compound  space group  case  functional  remark  V/N [Å³/atom]  experiment
HfWN2  P-6m2  -  SevenNet-l3i5 (machine-learned potential)  doubtful: it relaxed to a cell whose proportions differ from the given one's by over 8%  11.0  -
ordered Hf0.25Zr0.25Ti0.5Si  Pmm2  -  MACE-MPA-0 (machine-learned potential)  -  16.3  -
TaZn3  Pm-3m  -  r²SCAN  -  14.7  -
cobalt(II) chromite spinel  -  -  GGA-PBEsol  -  10.2  volume = 10.34 Å³/atom (diffraction)
Ti3NbC4  P-43m  -  GFN1-xTB (tight binding)  -  12.0  -
LiAg2Ga  Fm-3m  -  GGA-PBE  -  16.2  -
NiO (nickelous oxide)  Fm-3m  -  rigid-ion Morse (force field)  not the ground state  9.2  volume = 9.11 Å³/atom (diffraction)
ordered Hf0.5Ti0.5TaSi2  Pmmm  at p = 10 GPa  PET-OMat-S (machine-learned potential)  -  15.1  -